DFT-PBE gives LaInSc2O6 (space group R32) a conduction-band effective mass of 0.48 mₑ.
SevenNet-0 (machine-learned potential) predicts that hexagonal LaPd5 intermetallic (space group P6/mmm) has a V/N of 18.9 A^3/atom. Experiment gives it a volume of 17.97 Å³/atom (diffraction).
DFT-r2SCAN gives a sheet of ZrMo2O8 (+0.5% biaxial strain in its plane) a conduction-band effective mass of 0.66 mₑ.
DFT-PBE gives tetragonal KNi2PBr (space group I4mm) (at 1 GPa) a computed Eg of 0.00 eV.
DFT-r2SCAN predicts that trigonal Ag2Au7Sn2Bi intermetallic (space group P3m1) has a computed Eg of 0.00 eV.
rSCAN predicts that Sb2PAs (space group P-4m2) has a computed Eg of 0.00 eV.
DFT-PBEsol predicts that cubic Sr2AgO6I (space group Fm-3m) has a V/N of 14.1 A^3/atom.
DFT-PBEsol gives cubic NbC (-2.4% biaxial strain in the (001) plane) (remark: without LO-TO splitting) an ω_max(Γ) of 623 1/cm. In experiments on unstrained NbC (Fm-3m), the zone-centre TO phonon is 17 THz (zone-centre optical mode, TO and LO not distinguished).
GLLB-SC gives W2S3Se (space group Cm) a computed direct band gap of 1.918 eV.
PET-OMat-S (machine-learned potential) gives hexagonal ZrCrN2 (zirconium chromium nitride) (space group P-6m2) (remark: not the ground state) a lowest q = 0 optical phonon frequency ν_opt (minus sign if imaginary) of 179.8 1/cm.
DFT-r2SCAN predicts that tetragonal Hf2ZrNbO8 (hafnium zirconium niobium oxide) (space group P-4m2) (-0.75% uniaxial strain along [110]) (remark: doubtful: the average over energy may be far from the value at the Fermi level itself, and can even change the other way) has an electronic DOS in a window of about ±0.4 eV centered on the Fermi energy of 0.259 states/eV per atom.
DFT-PBE predicts that monoclinic PtPdNi2Si4 (platinum palladium nickel silicide) (space group Pm) (-3.6% biaxial strain in the (010) plane) has a lattice constant a of 5.209 Å, a lattice constant b of 3.622 Å, a lattice parameter c of 5.694 Å, a ρ_calc of 8.211 g/cc, an average nearest-neighbor distance of 2.334 Å and a shortest Si–neighbor distance in the first coordination shell of 2.274 Å.
DFT-r2SCAN gives trigonal InB5P2Sb4 (space group P3m1) (on the lattice of InB5As2Sb4) an electronic DOS in a window of about ±0.4 eV centered on the Fermi energy of 0.068 states/eV per atom.
DFT-PBE gives trigonal Mn3PtAu2Sb3 (manganese platinum gold antimonide) (space group P3m1) (on the lattice of Mn3PtNi2Sb3) an electronic DOS in a window of about ±0.2 eV centered on the Fermi energy of 0.412 states/eV per atom, a near-EF spin polarization of -24.25 % and a maximum spin magnetic moment on a single atom of 3.765 μ_B.
PBE+D3(BJ) gives CO2 (space group P43212) a computed Eg of 6.62 eV.
DFT (LDA) predicts that tetragonal CsPbF3 (cesium lead fluoride) (space group I4/mcm) has a computed direct band gap of 2.993 eV.